indium monosulfide (No. 194) (starting from the P63/mmc structure) was studied in PET-OMAD-S (machine-learned potential) (remark: doubtful: it includes the strain energy of another functional's geometry), where its E<sub>form</sub> equals -0.53 eV per atom. Experiment gives InS (Pnnm) a formation enthalpy of -138.1 kJ/mol (298.15 K). Within r²SCAN, Ru<sub>3</sub>Ir (No. 164) (biaxial ε<sub>∥</sub> = -1%, (11-20) plane) is found to have a volume per atom of 13.6 A^3/atom. A nanosheet of Sb<sub>2</sub>STe<sub>2</sub> (biaxial in-plane strain ε = +1.5%) was studied in LDA, where its calculated energy band gap equals 0.77 eV. Within PBEsol, Cd2Zn6S5Se3 (P3m1) (+1% biaxial strain in the (11-20) plane) is found to have a volume per atom of 21.9 A^3/atom. Within PBEsol, CoSe (P63mc) (at 3 GPa) is found to have a ρ<sub>calc</sub> of 7.250 g/cm3, an avg. NN distance r<sub>NN</sub> of 2.219 Å and a minimum nearest-neighbour distance for Co of 2.219 Å. Experimentally, CoSe (P63/mmc) at ambient pressure has a density of 7.65 g/cm³ (288 to 298 K). PtNi<sub>3</sub>Si<sub>4</sub> (No. 146) (at a pressure of 6 GPa) was studied in PET-OMAD-S (machine-learned potential), where its volume per atom equals 11.7 A^3/atom. Within r²SCAN, L10 NiFe (P4/mmm) (at 3 GPa) is found to have a density of states N(E) averaged over approximately E<sub>F</sub> ± 0.2 eV of 0.537 states/eV per atom, an average electron speed at the Fermi level of 5.547 10⁵ m/s, a spin polarisation of the electronic states near the Fermi level of -51.99 % and a maximum atom-resolved spin moment of 2.822 μB. As measured, NiFe (alloy, Fm-3m) at ambient pressure has an ordered moment of 2.6 μB (for Fe, neutron diffuse scattering). Within PBEsol, K<sub>2</sub>AuCuO<sub>4</sub> (No. 38) is found to have a volume per atom of 18.4 A^3/atom. CdSn<sub>3</sub>S<sub>4</sub> (No. 99) (at a pressure of 4 GPa) was studied in LDA, where its volume per atom equals 20.1 A^3/atom. Within SevenNet-l3i5+D3(BJ) (machine-learned potential), rhombohedral barium titanium oxide (sheared by +4.5% between the [0001] and [11-20] axes) is found to have a strain energy of 2.776 meV/atom and a shear stress τ of 1.718 GPa. BaFCl (No. 129) (biaxial ε<sub>∥</sub> = +0.75%, (001) plane) was studied in HSE06@PBE, where its calculated energy band gap equals 6.85 eV. cubic aluminum nitride (No. 216) (biaxial ε<sub>∥</sub> = -0.8%, (110) plane) was studied in PBE, where its ρ<sub>calc</sub> equals 3.233 g/cm3, its avg. NN distance r<sub>NN</sub> equals 1.895 Å, its shortest bond length from N to its first coordination sphere equals 1.895 Å, its d<sub>max</sub> from N to its first coordination shell equals 1.901 Å and its perpendicular strain ε<sub>⊥</sub> along the (110) normal equals 0.393 %. Experimentally, unstrained AlN (hexagonal, P63mc) has a density of 3.25 g/cm³ (293 K). HfWO<sub>5</sub> (No. 107) was studied in r²SCAN (remark: doubtful: it includes the strain energy of another functional's geometry), where its E<sub>form</sub> equals -2.77 eV per atom. CaHgSn2 (P4/mmm) was studied in optB88-vdW (remark: doubtful), where its average electron speed at the Fermi level equals 6.821 10⁵ m/s. Within SevenNet-0 (machine-learned potential), In4GaAs2Sb3 (I-4m2) is found to have a VRH shear modulus G of 13.73 GPa, a polycrystalline Young's modulus (Hill) of 36.98 GPa, a C11 of 56.11 GPa, a C12 of 29.05 GPa, a C13 of 33.76 GPa and a C33 of 56.38 GPa. Li5Mn7O12 (C2) was studied in PBE+U, where its maximum atom-resolved spin moment equals 4.550 μB. Within r²SCAN, cubic indium sesquioxide is found to have a lattice constant a of 10.18 Å, a ρ<sub>calc</sub> of 6.995 g/cm3 and an avg. NN distance r<sub>NN</sub> of 2.144 Å. In the lab, it shows a = 10.14 Å (cubic) and a density of 7.14 g/cm³ (cubic Tl2O3 type). lithium niobite (LiNbO<sub>2</sub>) was studied in PBEsol, where its lattice constant a equals 2.890 Å, its cell length c equals 10.38 Å, its ρ<sub>calc</sub> equals 5.831 g/cm3, its avg. NN distance r<sub>NN</sub> equals 2.109 Å, its shortest bond length from Li to its first coordination sphere equals 2.103 Å and its d<sub>max</sub> from Li to its first coordination shell equals 2.103 Å. In experiments on LiNbO2 (P63/mmc), a = 2.921, c = 10.459 Å (diffraction). 4H-silicon carbide (No. 186) (biaxial ε<sub>∥</sub> = +1%, (0001) plane) was studied in revPBE, where its calculated lowest direct band-gap energy E<sub>dir</sub> equals 3.363 eV. In experiments on unstrained SiC (3C, F-43m), the smallest direct gap is 6.0 eV (298 K). cubic lanthanum orthoferrite (No. 221) (at a pressure of 6 GPa) was studied in revPBE (remark: doubtful), where its maximum atom-resolved spin moment equals 2.458 μB. When LaFeO3 (Pnma) at ambient pressure is measured, the ordered moment is 3.77 μB (powder, for Fe, time-of-flight neutron diffraction). TmTbNiSb2 (P63mc) was studied in PBE (remark: 4f levels left out), where its calculated lowest unoccupied minus highest occupied band energy on the Brillouin-zone sampling grid (can exceed the band gap, 0 if smaller than 0.1 eV) equals 0.00 eV. Within PBEsol, iron monoantimonide (No. 63) (biaxial ε<sub>∥</sub> = -0.5%, (001) plane) is found to have a volume per atom of 16.7 A^3/atom. Within r²SCAN, HfNbTi<sub>2</sub>Si<sub>4</sub> (No. 47) is found to have a lattice constant a of 3.648 Å, a b of 4.514 Å, a cell length c of 7.558 Å, a ρ<sub>calc</sub> of 6.397 g/cm3, an avg. NN distance r<sub>NN</sub> of 2.601 Å and a shortest bond length from Si to its first coordination sphere of 2.568 Å. CdSnSSe (Amm2) (at 6 GPa) was studied in r²SCAN+D3(BJ), where its density of states N(E) averaged over approximately E<sub>F</sub> ± 0.2 eV equals 0.185 states/eV per atom and its average electron speed at the Fermi level equals 4.990 10⁵ m/s.